DFT results

tetragonal LaRuIrAsSi [P4mm], (2+2) SL
functional: r2SCAN meta-GGA
reflectance at 589 nm: 44.28 %
refractive index at 589 nm: 3.465
extinction coefficient at 589 nm: 2.222
refractive index at 193 nm: 2.035
extinction coefficient at 193 nm: 2.007

tetragonal SnWO4 [I4_1md]
functional: DFT (PBEsol)
volume: 12.4 Å³ per atom
observed: SnWO4 (Pnna): volume = 13.65 Å³/atom (diffraction)

trigonal ordered Mo0.5W0.5O3 [P3], (2+2) SL
functional: DFT (PBEsol)
volume: 12.0 Å³ per atom

MnSeTe, sheet, parallel bilayer, Se-on-Te stacking
functional: HSE06 hybrid DFT
remark: doubtful
work function: 4.88 eV

tetragonal PtPdSi [P4/nmm]
functional: r2SCAN meta-GGA
volume: 15.1 Å³ per atom

orthorhombic ordered Rb0.5K0.5NbO3 [Amm2], (2+2) SL
functional: r2SCAN meta-GGA
electron effective mass: 0.58 electron masses

trigonal LiYbAg2SbP [P3m1], (1+1) SL
functional: MS0
remark: 4f levels left out
computed band gap: 0.00 eV

tetragonal ZrSnSi2O8 [I-4], (1+1) SL
functional: MACE-MPA-0+D3(BJ) (machine-learned potential)
bulk modulus: 221 GPa

O1-NiO2 [P-3m1]
functional: HISS+SOC
computed band gap: 3.01 eV

orthorhombic B2SbP [Pmc2_1]
functional: HSE06 hybrid DFT
formation energy: 0.01 eV per atom

Tl2K2SeS [Pmc21], 1 + 1 superlattice
functional: WC
electron effective mass: 0.56 electron masses

trigonal Ag2AuSn [P3m1]
functional: r2SCAN meta-GGA
formation energy: 0.11 eV per atom